Computed values

CsRbAgAs (P21/m); r2SCAN+rVV10; calculated energy band gap 1.28 eV
MnCuBi2O6 (C2); r2SCAN+U; log-log slope of magnetic moment versus volume 0.25; hydrostatic bulk modulus 107 GPa
PbK4F6 (R-3c); r2SCAN; E_f -2.77 eV atom⁻¹
GaIn5 (Cmmm); r2SCAN; shortest In–Ga distance 3.02 Å; In–In nearest-neighbor distance 3.11 Å
BiLa3PN (P21/m); r2SCAN+rVV10; imaginary part of the interband dielectric function at 3 eV 9.1; imaginary part of the interband dielectric function at 5 eV 7.0
Fe4P6ON12 (I-43m); r2SCAN; ρ_calc 3.77 g/cc
Al5Ir6Ti (Immm); r2SCAN; unscreened Drude plasma frequency ħω_p 3.41 eV; lowest of the three principal unscreened plasma energies 1.55 eV; lowest-energy plasmon 21.36 eV; solar absorptance αs (opaque) 49 %; T_lum (film thickness 10 nm) 29 %; hyperbolic spectral bandwidth Δ(ħω) 0.03 eV
BaSrAuP (F-43m); r2SCAN+rVV10 shifted to the HSE06 gap; optical absorption coefficient for vertical transitions at a wavelength of 589 nm 51 per μm; ideal solar cell efficiency for a 0.5 μm thick absorber with direct absorption only 21.6 %
Cu4Sr2GeSi3 (P-4m2); r2SCAN; Si 3p orbital occupancy per atom 3.4; mean energy of the filled silicon 3p states measured from the Fermi level -2.77 eV
CeZrF7 (P21); r2SCAN+U; F 2p orbital occupancy per atom 5.5; mean energy of the filled fluorine 2p states measured from the valence band edge -5.72 eV
CuC12N4H8Br2 (P-1); r2SCAN+rVV10; net magnetization 0.04 Bohr magnetons per atom
Al9Ca5 (R-3m); r2SCAN; Ca 3d contribution to N(EF) in states per eV per Ca atom 0.42; Al 3p contribution to N(EF) in states per eV per Al atom 0.37
InMn2Ag2S6 (C2/m); r2SCAN; E_f -0.60 eV atom⁻¹
CrTiSi4 (P2); r2SCAN; average volume of titanium atoms by Bader partitioning 9.2 Å³; average volume of chromium atoms by Bader partitioning 10.6 Å³; average volume of silicon atoms by Bader partitioning 14.3 Å³
PdV2S4 (P-1); r2SCAN; net magnetization 0.00 Bohr magnetons per atom
Nb6Mo5Fe (Immm); r2SCAN; elastic constant C11 311 GPa; elastic constant C12 128 GPa; elastic constant C13 191 GPa; elastic constant C22 361 GPa; elastic constant C23 131 GPa; elastic constant C33 312 GPa
C12H21N2NaS (P-1); r2SCAN+rVV10; magnitude of the S quadrupole coupling constant 35.5 MHz; highest nuclear quadrupole resonance frequency of sulfur 18.0 MHz
MgSrCs2As2 (P-4m2); r2SCAN+rVV10; electron density-of-states effective mass 0.22 m_e; effective conduction band density of states (300 K) 2.5e+18 cm⁻³; energy separation between the two lowest conduction bands 0.66 eV; hole mass 2.6 m_e; hole density-of-states effective mass 2.4 m_e; effective density of states at the valence band edge at 300 K 9.6e+19 cm⁻³
Zn3AgCa4 (R-3m); r2SCAN; EFG tensor eigenvalue Vzz for Ag -0.50 ×10²¹ V/m²; EFG asymmetry (Ag) 0.00
KFe2Mo2O10H3 (C2/m); r2SCAN+U; electron effective mass along a direction 4° from [100] 3.5 m_e; electron effective mass along the b axis 4.6 m_e; electron effective mass at 4° from the normal to the ab plane 7.2 m_e
Cu3GaS4 (I-42m); r2SCAN; wavelength at the reflectance minimum 590 nm; reflectance at the dip 2 %
Bi4In15Mg (P4/mmm); r2SCAN+rVV10; average net Bader charge per Mg atom 1.45 e; average net Bader charge per In atom -0.02 e; average net Bader charge per Bi atom -0.29 e
CuS2Cl (P21/c); r2SCAN+rVV10; in-plane electron effective mass 1.4 m_e; electron density-of-states effective mass 2.3 m_e; effective conduction band density of states (300 K) 8.7e+19 cm⁻³; energy separation between the two lowest conduction bands 0.00 eV; hole mass 1.6 m_e; mh* (∥ layers) 1.1 m_e
Hg2Mg2SF6 (Fd-3m); r2SCAN; calculated energy band gap 3.22 eV
PaGaMnO5 (C2/c); HSE06; maximum magnitude of the atomic-sphere moment μ(Mn) 3.96 Bohr magnetons
Pd2Nb (Immm); r2SCAN; elastic constant C11 302 GPa; elastic constant C12 197 GPa; elastic constant C13 108 GPa; elastic constant C22 286 GPa; elastic constant C23 180 GPa; elastic constant C33 353 GPa
Cu2Pt2Fe (C2/m); r2SCAN; Fe-site μ_spin magnitude (incl. SOC) 3.34 Bohr magnetons; Pt-site μ_spin magnitude (incl. SOC) 0.24 Bohr magnetons; total spin moment (SOC included) 3.73 μB per formula unit
KCaPuF6 (P-31c); r2SCAN+U; convex hull distance ΔE_hull 139 meV/atom; ρ_calc 4.28 g/cc
Au3BaAs3 (Pm-3n); r2SCAN+rVV10; reflectivity (450 nm) 51 %; reflectivity (550 nm) 55 %; reflectivity (633 nm) 55 %; reflectivity (650 nm) 54 %
Pd2SnGe (Pmc21); r2SCAN; CIELAB lightness L* 82; CIELAB a* -1; b* (CIELAB color) 1; CIELAB chroma 2
In2Se3 (Imm2); r2SCAN+rVV10 shifted to the HSE06 gap; calculated absorption onset relative to the band gap 0.26 eV; E_onset (direct absorption, α = 10/μm) 2.95 eV; optical absorption coefficient for vertical transitions at a wavelength of 589 nm 3.7 per μm; ideal solar cell efficiency for a 0.5 μm thick absorber with direct absorption only 24.2 %
Zn6K2O7 (P42/mnm); r2SCAN; mean atomic volume 13.0 Å³/atom [experiment: Zn6K2O7 (P42nm): volume = 13.20 Å³/atom (diffraction)]